Simulation summary

With PBE, we obtain for the zinc sulfide ZnS in R3m (+3% shear strain between [11-20] and [0001]) a hole mass (harmonic mean over directions) of 0.428 m_e, an energy relative to the unstrained cell of 1.603 meV/atom and a shear stress of 0.846 GPa. In the lab, unstrained ZnS (wurtzite, P63mc) shows a hole mass of 0.6 m_e.
With optB88-vdW, we obtain for Al2AsN in Cm (+1% biaxial strain in the (010) plane) a density of states within about 0.2 eV of the Fermi level of 0.049 states/eV per atom.
With SevenNet-l3i5 (machine-learned potential), we obtain for Hg3Zn2S3Se2 in R3m an elastic constant C44 of 13.97 GPa, a Poisson's ratio (Hill average) of 0.360, a longitudinal speed of sound in a polycrystal of 3.387 km/s, a transverse speed of sound in a polycrystal of 1.585 km/s and an elastic Debye temperature of 180.1 K.
With WC, we obtain for Sc$_2$S$_2$Se in I$\bar{4}$m2 (at 3 GPa) a calculated band gap of 0.26 eV.
With PBEsol, we obtain for SrZrO$_2$Se in P4/mmm (on the lattice of SrZrO2S) (remark: without LO-TO splitting) a highest zone-center phonon frequency of 452 cm-1.
With PET-OMAD-S+D3(BJ) (machine-learned potential), we obtain for Y2CaS4 in Fd-3m a lowest optical phonon at the zone centre (negative if imaginary) of 46.40 cm⁻¹.
Calculations on the potassium rubidium sulfide K$_5$RbS$_6$ in Amm2 (-4.5% biaxial strain in the (100) plane, other dimensions held) with PET-MAD-S 1.6 (machine-learned potential) yield an energy relative to the unstrained cell of 22.46 meV/atom and a mean in-plane stress, positive in tension of -2.816 GPa.
With PBE+D3(BJ), we obtain for TaW$_3$S$_7$Se in P3m1 (+3% biaxial strain in the (0001) plane) a strain normal to the (0001) plane of -0.861 %.
Calculations on 1T-NbTe$_2$ in P$\bar{3}$m1 with LDA yield a calculated band gap of 0.00 eV. Measurements on NbTe2 (C2/m) find a band gap of 0 eV (a metal, no gap).
With TASK, we obtain for the lead zinc sulfide PbZnS$_2$ in Cm (+0.75% biaxial strain in the (010) plane) a calculated smallest direct gap of 2.662 eV.
With LDA, we obtain for W$_2$Mo$_2$Se$_3$Te$_5$ in Pm (+0.75% biaxial strain in the (001) plane) a density of states within about 0.4 eV of the Fermi level of 0.318 states/eV per atom.
With vdW-DF-cx, we obtain for ordered InP$_{0.4}$As$_{0.6}$ in C2 a volume of 27.3 Å³/atom.
With HSE06, we obtain for the hafnium tin titanium oxide HfSnTi$_2$O$_8$ in P2 a calculated band gap of 4.80 eV.
With HSEsol, we obtain for In3GaN4 in P-43m a calculated band gap of 0.78 eV.
With PBEsol, we obtain for ordered Si$_{0.5}$Sn$_{0.5}$ in P6$_3$/mmc a density of states within about 0.2 eV of the Fermi level of 0.522 states/eV per atom, a mean Fermi velocity of 10.55 10⁵ m/s, a shear modulus (Hill average) of 24.74 GPa, a Young's modulus (Hill average) of 66.40 GPa, an energy relative to the Pmm2 structure of 171.4 meV/atom and a Poisson's ratio (Hill average) of 0.342.
With PBEsol, we obtain for ordered CdSe$_{0.25}$Te$_{0.75}$ in Cm a volume of 32.8 Å³/atom.